| compound | space group | system | method | result | expt. |
|---|---|---|---|---|---|
| InCdRbCl6 | #149 | - | PBEsol | low-frequency dielectric constant 6.6 | - |
| CuAl2-type NiTa2 | #140 | under biaxial strain of -1.5% in the (001) plane | r2SCAN | average volume per atom 15.1 Å3/atom | unstrained NiTa2 (I4/mcm): volume = 15.69 Å³/atom (diffraction) |